Simulation summary

* In₄GaP₅ (I4̄m2): ensemble Monte Carlo (on r2SCAN's valleys corrected by HSE06) fall of the electrons' velocity between the field of its maximum and twice that field 35 %, maximum drift velocity of electrons 2.33 10⁷ cm/s, field at which electrons reach 90% of their maximum velocity 8.8 kV/cm, electron mobility along the field by Monte Carlo 4400 cm²/(V s), field at the electrons' peak velocity 12 kV/cm, mean energy of electrons at 100 kV/cm 0.696 eV
* MgPo (P6₃mc): r2SCAN+rVV10 density 5.32 g/cm³, energy above competing phases -366 meV/atom, cohesive energy 2.86 eV/atom [measured: MgPo (NiAs type, P63/mmc): density 6.7 g/cm³ (calculated from lattice parameters)]
* VO₂ (P2₁/c): r²SCAN largest atomic moment 1.03 μB, magnetisation 0.40 T, size of the spin polarisation at Fermi level 100 %, lead of parallel spins over the best other order 26 meV per magnetic atom
* BeNH (P4/nmm): r2SCAN+rVV10 magnetic moment 0.00 μB/atom
* Bi2O3 (Fd-3m): a fit to the RPA's screening (on r2SCAN's bands) inverse range of the screening 1.27 Å⁻¹
* CuBe₄O₅ (P4̄m2): r2SCAN+U (remark: without LO-TO splitting) highest zone-center phonon 1066 cm-1
* Tc₇Ni (Pmmn), spin-paired calculation: r²SCAN formation energy -0.05 eV/atom
* Zn₃BeSe₄ (P4̄m2), temperature: 300: Boltzmann equation in PET-MAD, on a structure that the potential relaxed and DFT didn't share of the lattice thermal conductivity that is tunnelling between modes at 300 K by the Boltzmann equation in a learned potential 0.55 %, share of the heat-carrying phonons' scattering that is by four-phonon collisions at 300 K by the Boltzmann equation in a learned potential 9.8 %, free path beyond which half of the heat is carried at 300 K by the Boltzmann equation in a learned potential 176.0 nm, lattice thermal conductivity along a at 300 K by the Boltzmann equation in a learned potential 17.12 W/(m K), lattice thermal conductivity along b at 300 K by the Boltzmann equation in a learned potential 17.12 W/(m K), lattice thermal conductivity along c at 300 K by the Boltzmann equation in a learned potential 14.15 W/(m K)
* CsRbGeCl₆ (F4̄3m): HSE06 calculated band gap 3.37 eV
* V₃W (Fm3̄m): r²SCAN volume 14.0 Å³/atom
* GaS (Pnma): r²SCAN formation energy -0.75 eV/atom [measured: GaS (P63/mmc): formation enthalpy -209.3 kJ/mol (298 K)]
* Ti₃AlO (Pm3̄m): r²SCAN density 4.47 g/cm³, cohesive energy 5.40 eV/atom, states at Fermi level 0.985 per eV per atom
* Hf₃Mo (Fm3̄m): r²SCAN volume 20.1 Å³/atom
* Na₂BiAsS₄ (P1): r2SCAN+rVV10 magnetic moment 0.00 μB/atom
* GdNb₃O₆ (P6₃22), (0001) face: r²SCAN surface energy 1.59 J/m2
* KIn₃Se₄ (I422): r2SCAN+rVV10 density 5.28 g/cm³, energy above competing phases 49 meV/atom, cohesive energy 3.29 eV/atom
* LiZnInWN₄ (Pc): HSE06 frequency of the strongest Raman line in HSE06 929 cm⁻¹, scattering efficiency of the strongest Raman line above 50 cm⁻¹ in HSE06 294.7 10⁻⁹ per cm and steradian, scattering efficiency of all the Raman lines above 50 cm⁻¹, longitudinal ones aside, in HSE06 1125.4 10⁻⁹ per cm and steradian, share of the strongest Raman line in the spectrum's area, in HSE06 26 %, highest vibration at Γ, without the longitudinal shift, in HSE06 929 cm⁻¹
* Y₂Si₇O₂ (R3̄m): r²SCAN magnetic moment 0.00 μB/atom
* LiGaNbN₃ (P2₁): r²SCAN volume 12.2 Å³/atom
* BeAl9BO16 (R3m): r²SCAN shear modulus 125 GPa, Young's modulus 311 GPa
* LiNiO₂ (C2/m), temperature: 300: Boltzmann equation in r2SCAN+U (remark: without scattering by spins) mean lattice thermal conductivity in r2SCAN+U at 300 K 15.6 W/(m K), lattice thermal conductivity in its worst direction at 300 K by the Boltzmann equation in r2SCAN+U 5.67 W/(m K), ratio of the best direction's lattice thermal conductivity to the worst's at 300 K by the Boltzmann equation in r2SCAN+U 4.93
* KBaBiWO₆ (Cm): r²SCAN formation energy -2.28 eV/atom
* Ti₂NbCN₂ (R3m): r2SCAN with the coupling to phonons Sommerfeld coefficient γ in r2SCAN 6.20 mJ/(mol K²)
* ScW₂C₃ (P6₃/mmc): linear response in r2SCAN electron-phonon coupling λ 0.64
* 1T-MoTe₂: vdW-DF-cx volume 24.9 Å³/atom [measured: MoTe2 (P63/mmc): volume 24.96 Å³/atom (diffraction)]
* Mo₁₆S₃₁ (R3m), (011̄5) face: r2SCAN+rVV10 (remark: may be polar) surface energy 0.75 J/m2
* zinc-blende BeSe (F-43m): HSE06 calculated band gap 3.47 eV [measured: band gap 4.2 eV]
* Ni2SiO4 (Fd-3m): r²SCAN shear modulus 107 GPa, Young's modulus 277 GPa [measured: shear modulus 106 GPa (spinel, single crystal, 298 K)]
* ScOs₂Ga (Fm3̄m): r2SCAN, for the best-conducting or the mean polarisation energy of the lowest plasmon for the best-conducting or the mean polarisation 2.07 eV
* W₅Ir₂B₁₄ (P2₁/m): time-dependent r2SCAN main peak of electron energy loss by TDDFT 26.3 eV
* HfAs₂S₂ (R3̄m): r2SCAN+rVV10 volume 24.0 Å³/atom
* LiAgMgGeTe₄ (I4̄): Meep, on r2SCAN with the gap of HSE06 wire-grid extinction ratio at 248 nm 50.5 dB, wire-grid transmittance at 248 nm 42 %